Calculated properties

## CsNiFe2Cl8 in C2/m, monoclinic
r2SCAN+U+rVV10 results
magnetisation: 0.25 T
spin polarisation at Fermi level: -100 %

## Sr2PtO3 in Immm
r²SCAN results
volume: 15 Å³ per atom

## BaIrAl2 in Cmcm, orthorhombic
r²SCAN results
elastic constant (C44): 24.9 GPa
elastic constant (C55): 62.4 GPa
elastic constant (C66): 16.4 GPa

## Mg6Sn2Ge in P-3m1, trigonal
r²SCAN results
computed band gap: 0.3 eV

## HfFe6Si6 in P6/mmm, hexagonal
r²SCAN results
shear modulus: 117 GPa
Young's modulus: 286 GPa
Poisson ratio: 0.22
density: 6.97 g/cm³
hydrostatic bulk modulus: 167 GPa
universal anisotropy index: 0.15

## Mg2MnWO6 in R3, rhombohedral
r2SCAN+U results
gap slope with pressure: -30.1 meV/GPa
computed gap slope with log volume: 4.43 eV
computed least direct gap slope with log volume: 4.51 eV
log moment slope with log volume: 0.12
hydrostatic bulk modulus: 147 GPa

## NiCoP2S6 in C2, monoclinic
r2SCAN+rVV10 shifted to the HSE06 gap results
refractive index at long wavelengths: 2.55
electronic permittivity: 6.50
refractive index at 589 nm: 2.70
birefringence at long wavelengths: 0.418
birefringence at 589 nm: 0.509
Abbe number: 12

## NpGeBr6 in C2/m, monoclinic
r2SCAN+rVV10 results
largest spin moment within a sphere: 2.99 μB

## La4Ir2Sn in Cmcm, orthorhombic, 119Sn Mössbauer resonance
r²SCAN results
isomer shift against CaSnO3 or SnO2 (Sn): 2.00 mm/s
quadrupole splitting (Sn): 0.92 mm/s
field gradient Vzz (Sn): -10.8 ×10²¹ V/m²
field gradient's asymmetry (Sn): 0.41

## TiTa3S6 in P6_322, hexagonal
r²SCAN results
nearest neighbours (Ta–S): 2.47 Å
nearest neighbours (Ti–S): 2.48 Å

## hexagonal terbium hydroxide in P6_3/m, hexagonal
r²SCAN results
electrons per atom (filled shells, Tb 5d): 1.2
band centre from the valence band top (filled shells, Tb 5d): -2.89 eV
electrons per atom (filled shells, O 2p): 5.0
band centre from the valence band top (filled shells, O 2p): -2.54 eV
electrons per atom (filled shells, H 1s): 0.3
band centre from the valence band top (filled shells, H 1s): -5.35 eV

## Cm3SbO7 in Cmcm, orthorhombic
r²SCAN results
energy above hull: 0.0 meV/atom
cohesive energy: 6.07 eV/atom
density: 10.28 g/cm³
net moment: 0.00 μB per formula unit
formation energy with spin-orbit coupling: -2.980 eV/atom

## CaLaPtSi3 in Fmmm
r²SCAN results
energy of formation: -1.0 eV per atom

## TlGdS2 in P63/mmc
r2SCAN+rVV10 shifted to the HSE06 gap results
refractive index at long wavelengths: 2.61
electronic permittivity: 6.80
refractive index at 589 nm: 2.80
birefringence at long wavelengths: 0.052
birefringence at 589 nm: 0.060
onset of direct absorption at 1 per μm: 3.16 eV

## VPd3 in Pm-3m
r²SCAN results
bulk modulus: 179 GPa
experimental value: VPd3 (I4/mmm): bulk modulus = 180.3 GPa (ultrasonic sound velocities at 10 MHz)

## ZrFe4In in F-43m, cubic
r2SCAN + SOC results
spin magnetisation: 1.16 T